First-principles data

Q: What does HSE06@PBE give for a (100)-oriented surface of Al3P2As (I-4m2) (5.9 Å slab)?
A: The calculated band gap Eg is 1.03 eV.

Task: estimate the LDA result for a (110) film of LuAuSn (about 7 Å thick, with Hg for the outermost Au).
Answer: calculated band gap Eg 0.00 eV

Task: estimate the HSE06@PBE result for a (010)-oriented surface of Cd3Se2S (Cmc21) (11.0 Å slab).
Answer: calculated band gap Eg 2.04 eV

Q: What does SCAN give for Hf3Nb5N8 (Amm2)?
A: The calculated band gap Eg is 0.00 eV.

Task: estimate the PBEsol result for a (001)-oriented surface of LiNbO3 (lithium metaniobate) (C2/c) (9.8 Å slab).
Answer: calculated band gap Eg 2.79 eV
In the lab, bulk LiNbO3 (R3c) shows an optical gap of 3.8 eV (single crystal, onset of fundamental absorption, approximate).

Q: What does rev-vdW-DF2 give for NbSeSBr2 (Cm)?
A: The calculated band gap Eg is 1.04 eV.

Q: What does PBE give for the (11-20) surface of InGaNAs (R3m) (7.4 Å film)?
A: The calculated band gap Eg is 0.60 eV.

Q: What does HSE06 give for the (11-20) surface of CdMnTe2 (P3m1) (6.8 Å film) (remark: not the ground state)?
A: The calculated band gap Eg is 2.08 eV.
In experiments on bulk CdMnTe2 (alloy, F-43m), the band gap is 2.1 eV (293 K, optical absorption edge).

Q: What does AM05 give for a (010)-oriented surface of VMoH (Cm) (6.3 Å slab)?
A: The calculated band gap Eg is 0.00 eV.

Q: What does HSE06@PBE give for a (0001)-oriented surface of α-quartz silicon(IV) oxide (5.5 Å slab)?
A: The calculated band gap Eg is 5.31 eV.
When bulk SiO2 (quartz, P3121) is measured, the band gap is 9.0 eV (approximate).

Q: What does PBEsol+D3(BJ) give for the (001) surface of NaMgF3 (Pnma) (5.3 Å film)?
A: The calculated band gap Eg is 5.72 eV.

Q: What does HSE06@PBE give for KTlF3 (Fm-3m)?
A: The calculated band gap Eg is 2.79 eV.

Task: estimate the PBE result for a (100) film of NbMo5 (parent-cubic {111} orientation, thickness of about 8 Å, with replacement of the outermost molybdenum by tungsten).
Answer: calculated band gap Eg 0.00 eV

Q: What does HSE06@PBE give for AlN (F-43m)?
A: The calculated band gap Eg is 4.63 eV.
As measured, it has a band gap of 5.34 eV (zincblende).

Task: estimate the HSE06+D3(BJ) result for the (11-20) surface of Ga2SiTe (P3m1) (6.2 Å film).
Answer: calculated band gap Eg 1.08 eV

Q: What does PBE+D3(BJ) give for a sheet of ordered Sb2Se1.5Te1.5 (Pm) (number of layers: 2)?
A: The calculated band gap Eg is 0.39 eV.
In the lab, bulk Sb2Se1.5Te1.5 (alloy) shows an optical gap of 0.09 eV (optical properties).

Task: estimate the HSE06@PBE result for a (10-10)-oriented surface of wurtzite magnesium monoxide (11.5 Å slab).
Answer: calculated band gap Eg 4.38 eV
Measurements on bulk MgO (Fm-3m) find a band gap of 7.8 eV (direct).

Task: estimate the HSE06@PBE result for Ga3Te2Se (Cm).
Answer: calculated band gap Eg 1.26 eV
In the lab, Ga3Te2Se (alloy, C2/m) shows a band gap of 1.78 eV (nanostructure, room-temperature photoluminescence).

Q: What does GW (G0W0@PBE) give for YAlGaN3 (Cc)?
A: The calculated band gap Eg is 3.53 eV.

Q: What does PBEsol give for the (110) surface of chalcopyrite AgInSe2 (I-42d) (4.3 Å film)?
A: The calculated band gap Eg is 1.83 eV.
Experiment gives bulk AgInSe2 (chalcopyrite, I-42d) a band gap of 1.24 eV (300 K).

Task: estimate the PBE result for a (001) film of Ta3N5 (tritantalum pentanitride) (approximately 10 Å thick, with Nb on the outermost Ta sites).
Answer: calculated band gap Eg 1.22 eV

Q: What does PBEsol give for CdGa2S4 (cadmium gallium sulfide) (Ama2)?
A: The calculated band gap Eg is 0.92 eV.
Experimentally, CdGa2S4 (I-4) has a band gap of 3.44 eV.

Q: What does HSE06 give for B2NSb (P3m1)?
A: The calculated band gap Eg is 0.00 eV.

Task: estimate the PW91 result for BeZnO2 (P3m1).
Answer: calculated band gap Eg 2.25 eV